CuP2Si in #122, -3.6% uniaxial strain along [100]
functional: DFT-HSE06
calculated band-gap energy: 0.00 eV

Fe5Co6Ga in Cmmm, +0.75% shear strain between [001] and [010]
functional: WC
calculated band-gap energy: 0.00 eV

1T-S2Ta in #164
functional: rev-vdW-DF2
V/N: 19.1 Å³/atom
measured: S2Ta (Fmm2): volume 35.06 Å³/atom (diffraction)

TiV3W8 in #115
functional: PET-OMat-S (machine-learned potential)
G_H: 73.04 GPa
polycrystalline Young's modulus (Hill): 196.5 GPa
single-crystal elastic constant C11: 317.8 GPa
single-crystal elastic constant C12: 140.6 GPa
single-crystal elastic constant C13: 174.8 GPa
single-crystal elastic constant C33: 283.4 GPa

Al2Co2Ge in #164
functional: PET-OMat-S (machine-learned potential)
formation energy from the elements: -0.42 eV per atom

AuInNi8Sn2 in #156
functional: DFT-PBEsol
mean density of states in a window of roughly ±0.4 eV centred on E_F: 0.890 states/eV per atom

Cu5Hg in #65
functional: DFT-PBEsol
formation energy from the elements: 0.07 eV per atom

Hf2N4TiZr in #47
functional: optB86b-vdW
remark: doubtful: it includes the strain energy of another functional's geometry
formation energy from the elements: -1.96 eV per atom

Re2Ag in Fmmm
functional: PET-OMAD-S (machine-learned potential)
lowest zone-center optical phonon frequency (negative if imaginary): -62.00 cm-1

Sr2NiPdTe4 in C2/m
functional: MVS
mean density of states in a window of roughly ±0.2 eV centred on E_F: 0.396 states/eV per atom

MgSe4Y2 in #39
functional: PET-MAD-S 1.6+D3(BJ) (machine-learned potential)
ΔE relative to the I-4 configuration: 9.610 meV/atom

BiSbSrZn in #139
functional: DFT-PBEsol
remark: without LO-TO splitting
ω_max(Γ): 174 cm-1

CoCu3Sc4 in #123, -2.4% biaxial strain in the (001) plane
functional: DFT (LDA)
mean density of states in a window of roughly ±0.2 eV centred on E_F: 0.768 states/eV per atom
near-E_F spin polarization: 0.04 %
mean biaxial stress (tension positive): -3.191 GPa

ClLaSe in #59
functional: vdW-DF-C09
calculated E_g^dir: 2.465 eV

C2H6Cd in #14, at 6 GPa
functional: HSE06+D3(BJ)
calculated E_g^dir: 5.026 eV

Pt2S6V in #164
functional: OFR2
magnetic moment: 0.13 μB/atom